Computed values

* Sc3PtCu2 intermetallic in P-3m1, No. 164: r²SCAN mean atomic volume 17.2 A^3/atom
* strontium silver silicide SrAg2Si2 in I4/mmm, No. 139: r²SCAN mean atomic volume 20.2 A^3/atom; vs expt.: volume 20.11 Å³/atom (diffraction)